{"compound": "In5Y3N8", "space_group": "Cmm2", "system": "(001) biaxial strain, ε = -2.4%", "method": "rVV10", "electron band mass [mₑ]": 0.19}
{"compound": "Ga4TeSeS2", "space_group": "P3m1", "method": "SevenNet-l3i5+D3(BJ) (machine-learned potential)", "remark": "without LO-TO splitting", "maximum zone-center phonon frequency (no LO-TO splitting) [cm^-1]": 291}
{"compound": "CGe2Si2", "space_group": "R3m", "system": "at 1 GPa", "method": "RPBE", "calculated E_gap [eV]": 0.0}
{"compound": "LaYO3", "space_group": "P3m1", "method": "r²SCAN", "formation energy per atom [eV atom⁻¹]": -3.8}
{"compound": "AgCu2Sn", "space_group": "Pmn21", "system": "-1% biaxial strain in the (001) plane", "method": "PBE+rVV10L", "DOS within ~0.2 eV of E_F [states/eV per atom]": 0.282}
{"compound": "SnSSe", "space_group": "R3m", "method": "rev-vdW-DF2", "remark": "doubtful: it relaxed to a cell whose proportions differ from the given one's by over 8%", "volume [Å3/atom]": 24}
{"compound": "BaCl2", "space_group": "P-62m", "method": "LDA+SOC", "calculated minimum direct band gap [eV]": 4.203}
{"compound": "Mg2Si", "space_group": "Fm-3m", "method": "GGA-PBE", "remark": "without LO-TO splitting", "maximum zone-center phonon frequency (no LO-TO splitting) [cm^-1]": 274, "expt.": "highest zone-centre phonon 266.9 cm⁻¹ (300 K, infrared-active TO mode)"}
{"compound": "RhRu2", "space_group": "C2/c", "method": "DFT-LDA", "volume [Å3/atom]": 13}
{"compound": "Sr3Hf3In2C2", "space_group": "P-4m2", "method": "DFT-LDA", "DOS within ~0.2 eV of E_F [states/eV per atom]": 0.352}
{"compound": "SnCuO2", "space_group": "P4mm", "method": "DFT-LDA", "remark": "doubtful", "DOS within ~0.2 eV of E_F [states/eV per atom]": 0.422}
{"compound": "ordered GeS0.5Se0.5", "space_group": "Pmc21", "method": "GW (G0W0 from PBE)", "calculated minimum direct band gap [eV]": 1.438, "expt.": "GeS0.5Se0.5 (alloy, Pnma): smallest direct gap 1.38 eV (polarised absorption and photoreflectance)"}
{"compound": "Al3NiRu4Ti2", "space_group": "P4mm", "method": "GGA-PBEsol", "remark": "doubtful: the k-mesh, or the interpolation on it, may be too coarse", "DOS within ~0.2 eV of E_F [states/eV per atom]": 0.477}
{"compound": "Ba2HfPbO6", "space_group": "P4/mmm", "system": "at 2.5 GPa", "method": "GGA-PBEsol", "volume [Å3/atom]": 15}
{"compound": "ZnAl", "space_group": "Cm", "method": "r²SCAN", "DOS within ~0.2 eV of E_F [states/eV per atom]": 0.297}
{"compound": "Cu2GaAlO4", "space_group": "P-3m1", "method": "HSE", "calculated E_gap [eV]": 2.9, "expt.": "CuAl0.5Ga0.5O2 (alloy, R-3m): band gap 2.84 eV (optical absorption)"}
{"compound": "L10 ZnPt", "space_group": "P4/mmm", "system": "(001) biaxial strain, ε = +1%", "method": "GGA-PBE", "remark": "without LO-TO splitting", "maximum zone-center phonon frequency (no LO-TO splitting) [cm^-1]": 189}
{"compound": "tetragonal TiBaO3", "space_group": "P4mm", "system": "(001) biaxial strain, ε = -0.5%", "method": "PBEsol+U", "E(ε) − E(0) [meV/atom]": 0.701, "average in-plane stress (tensile positive) [GPa]": -1.559}
{"compound": "WTa2CN2", "space_group": "P3m1", "method": "SevenNet-l3i5 (machine-learned potential)", "bulk modulus B [GPa]": 342}
{"compound": "ordered Zr0.5Ti0.5O2", "space_group": "Cm", "system": "ε_[010] = +0.8%, uniaxial", "method": "GGA-PBEsol", "E(ε) − E(0) [meV/atom]": 0.434, "uniaxial stress (+ tensile, − compressive) [GPa]": 1.501}
{"compound": "hexagonal GaInO3", "space_group": "P63/mmc", "system": "ε_[0001] = +1.5%, uniaxial", "method": "r2SCAN+rVV10", "remark": "doubtful", "hole conductivity effective mass (directional harmonic mean) [mₑ]": 1.696}
{"compound": "Ga2InP3", "space_group": "I-4m2", "system": "(110) biaxial strain, ε = +0.75%", "method": "GGA-PBEsol", "unit-cell parameter a [angstrom]": 3.940, "c-axis lattice parameter [angstrom]": 16.95, "crystallographic density D_x [g/cm³]": 4.383, "mean nearest-neighbour (NN) spacing [angstrom]": 2.400, "minimum first-shell distance around In [angstrom]": 2.520, "maximum first-shell In–neighbour separation r_max [angstrom]": 2.520}
{"compound": "ordered Cd0.5Mg0.5S", "space_group": "P3m1", "method": "HSE06@PBE", "calculated E_gap [eV]": 2.8}
{"compound": "Sn2VS6", "space_group": "P-3m1", "system": "at 2 GPa", "method": "r²SCAN", "net magnetization [μ_B/atom]": 0.1}